DFT results

CdHgTe₂ (P3m1, No. 156), 2 + 2 superlattice by Stillinger-Weber (force field) → volume 33.8 Å³/atom
AlB2-type hafnium diboride by optB88-vdW → volume 10.0 Å³/atom; vs experiment: volume 9.90 Å³/atom (diffraction)